Computed values

When MgB2S4 (Imma) is calculated with HSE, the calculated smallest direct gap is 2.85 eV. When the Sc$_3$B$_5$C(10$\bar{1}$0) surface (P$\bar{6}$2m) is calculated with r²SCAN, the surface energy γ is 2.82 J/m². When the Mo$_6$IrSi(100) surface (Pm$\bar{3}$) is calculated with GGA-PBEsol, the surface energy γ is 2.98 J/m². When PdSn3O8 (Cmmm) is calculated with HSE, the calculated electronic band gap is 2.42 eV. When TeO2 (alpha-TeO2 tetragonal, P41212) is measured, the highest zone-centre phonon is 784 cm⁻¹ (single crystal, polarized Raman). We ran HSE on TeO$_2$ (P3$_1$21) (remark: without LO-TO splitting) and found that its ω$_{max}$(Γ) is 803 cm^-1. Measurements on ZnTiO3 (R-3) find a band gap of 3.06 eV. When ilmenite-type ZnTiO3 (R-3) is calculated with HSE, the calculated electronic band gap is 4.77 eV. We ran r²SCAN+rVV10 on Ba3PdSi5 (P-62m) and found that its shear modulus G is 47 GPa and its Young's modulus is 114 GPa. When Pd$_3$Se$_4$ (Fd$\bar{3}$m) is calculated with optB86b-vdW, the volume is 21.0 Å^3/atom.